DFT results

Formula; Space group; System; observed; Functional; Remark; Result
NaNbSeS; P-6m2; -; -; PBE+rVV10L; -; electron band mass 0.52 m₀
GeSi4C5; I-4; -2% uniaxial strain along [110]; -; LDA; -; mean atomic volume 10 Å³/atom
YGaAl2N4; P3m1; -; -; PET-OMat-S (machine-learned potential); -; "arithmetic mean of the Voigt and Reuss shear moduli 36.22 GPa; modulus of elasticity (Hill average) 100.6 GPa; C11 257.7 GPa; C12 81.46 GPa; C13 101.6 GPa; C33 267.2 GPa"
Pb2TiHfO6; P4/mmm; -; -; PBEsol; -; harmonic mean of the directional hole effective masses 0.426 m₀
TaNbP2; Imm2; Imm2 order with 50% unlike pairs; -; PBE; -; mean atomic volume 16 Å³/atom
TiNiSi2; P4/mmm; -; -; PBEsol; -; "electronic DOS in a window of about ±0.2 eV centered on the Fermi energy 0.473 states/eV per atom; avg. Fermi velocity v_F 4.334 10⁵ m/s"
Nb3W3Al2; R32; -; -; LDA; doubtful: it includes the strain energy of another functional's geometry; formation enthalpy -0.1 eV atom⁻¹
ordered Ba0.5Ca0.5MnO3; P4/mmm; +1% (001) biaxial strain; -; PBE; not the ground state; "maximum spin magnetic moment on a single atom 2.444 μ_B; strain energy per atom 2.147 meV atom⁻¹; average of the two in-plane principal stresses (tension taken as positive) 2.822 GPa"
Si4Ge3C; P-43m; uniaxially strained by -1.5% along [111]; -; PBEsol; doubtful: it includes the strain energy of another functional's geometry; strain energy per atom 0.842 meV atom⁻¹
TaVSe5; P2/m; -; -; MS2; -; "electronic DOS in a window of about ±0.4 eV centered on the Fermi energy 0.584 states/eV per atom; near-E_F spin polarization 34.86 %; maximum spin magnetic moment on a single atom 1.361 μ_B"
ordered Ga0.4Al0.6Sb; C2; -; -; PBEsol; without LO-TO splitting; top zone-centre optical mode 310 cm⁻¹
ordered Ba0.5Sr0.5Zr0.5Ti0.5O3; Pmmm; uniaxially strained by -2.4% along [010]; -; rigid-ion Morse (force field); -; mean atomic volume 13 Å³/atom
Au4NiAgSn6; P3m1; -; -; PBE; -; electronic DOS in a window of about ±0.4 eV centered on the Fermi energy 0.384 states/eV per atom
Ti3C2Si; P63/mmc; +2.4% biaxial strain in the (0001) plane; -; LDA; -; "electronic DOS in a window of about ±0.4 eV centered on the Fermi energy 0.299 states/eV per atom; strain energy per atom 17.30 meV atom⁻¹; average of the two in-plane principal stresses (tension taken as positive) 9.819 GPa"
rock-salt ScN; Fm-3m; -; ScN (Fm-3m): highest zone-centre phonon = 340.7 cm⁻¹ (film, spectroscopic ellipsometry); PBE; without LO-TO splitting; top zone-centre optical mode 286 cm⁻¹
HfSn3O8; Cm; -; -; revPBE; doubtful: it includes the strain energy of another functional's geometry; formation enthalpy -1.9 eV atom⁻¹
NiW; Pmm2; -1% (001) biaxial strain; -; LDA; -; theoretical bandgap energy 0.0 eV
CaIn2ZrO6; R32; in the unit cell of PbIn2ZrO6; -; r2SCAN; -; electron band mass 0.47 m₀
NaLaHfNbO6; F-43m; -; -; SevenNet-0 (machine-learned potential); -; mean atomic volume 14 Å³/atom
Sc2CH2; I-4m2; -; -; PET-OMat-S (machine-learned potential); -; mean atomic volume 17 Å³/atom
ordered Ge0.125Si0.875; P-43m; -0.75% (001) biaxial strain; -; HSE06@PBE; -; theoretical bandgap energy 0.9 eV
Mg3SSeTe; P3m1; -; -; PBEsol; -; mean atomic volume 27 Å³/atom
Sr2PbSnO6; P4/mmm; -; -; r2SCAN; -; mean atomic volume 14 Å³/atom
Pb3CGe2; P3m1; -; -; PBEsol; -; formation enthalpy 0.8 eV atom⁻¹